## tetragonal Tl2TeBr6 in P4/mnc, #128, at the r2SCAN+rVV10 geometry
r2SCAN0 results
calculated bandgap energy: 3.40 eV
expt.: optical gap = 2.06 eV (optical)

## orthorhombic PtGe
SCAN results
lattice constant a: 5.719 Å
length of lattice vector b: 3.693 Å
cell parameter along the c axis: 6.076 Å
expt.: a = 5.732, b = 3.701, c = 6.088 Å (diffraction, on the paper's own axes)

## TbPO4 in I41/amd
AM05 results
remark: 4f levels left out
calculated bandgap energy: 6.08 eV

## gamma-TiAl in P4/mmm, #123
SCAN results
lattice constant a: 2.802 Å
cell parameter along the c axis: 4.112 Å
expt.: TiAl (tetragonal P4/mmm): a = 2.831, c = 4.067 Å (phase in multiphase Ta-doped Ti-Al alloy, XRD Rietveld refinement)

## B2 CoAl
r2SCANh results
remark: in its own antiferromagnetic order
magnetization M: 0.00 Bohr magnetons per atom

## monoclinic Nd2Ti2O7 in P21, #4
DFT (LDA) results
heat of formation: -3.65 eV/atom

## rutile MgF2 in P42/mnm, #136
DFT-PBEsol results
lattice constant a: 4.641 Å
expt.: a = 4.621, c = 3.05 Å (sellaite, rutile type, 291 K, X-ray diffraction)

## rhombohedral CsGeCl3 in R3m, #160
PBE0 results
calculated bandgap energy: 3.82 eV